Computed values

crystal; space group; system; functional; remark; result; expt.
hexagonal ordered W0.5Mo0.5S2; P-6m2, No. 187; uniaxial strain ε = -2% along [1-100]; PET-MAD-S 1.6+D3(BJ) (machine-learned potential); -; volume 17.7 Å³/atom; -
HfMoN2; P-6m2; -4.5% biaxial strain in the (0001) plane; PET-OMAD-S (machine-learned potential); -; "energy relative to the unstrained cell 98.33 meV/atom; mean in-plane stress, positive in tension -31.72 GPa"; -
Cs4Ge3S3; Fmm2; at 1.5 GPa; r2SCAN meta-GGA; -; "longest distance from S to its first shell of neighbours 2.489 Å; change in volume -7.386 %"; -
orthorhombic Fe2Co2PtNi; Amm2, No. 38; +2% (001) biaxial strain, out-of-plane dimension fixed; DFT (PBE); -; computed band gap 0.00 eV; -
trigonal ordered AlAs0.5Sb0.5; P3m1, No. 156; -; MS2; -; hole mass (harmonic mean over directions) 0.281 m_e; -
vacancy-ordered double perovskite rubidium hexachlorotellurate; Fm-3m, No. 225; (001) in-plane biaxial strain of -2.4%; DFT-LDA; -; volume 25.8 Å³/atom; unstrained Rb2TeCl6 (Fm-3m): volume = 29.66 Å³/atom (diffraction)
ReMoS2Se2; -; isolated sheet, strained +1% along both in-plane axes; PET-MAD-S 1.6 (machine-learned potential); -; "energy relative to the unstrained cell 2.071 meV/atom; mean in-plane stress, positive in tension 1.079 N/m"; -
molybdenum diselenide; -; isolated sheet, strained -1% along both in-plane axes; CHGNet 0.3.0 (machine-learned potential); without LO-TO splitting; highest zone-center phonon 304 cm-1; -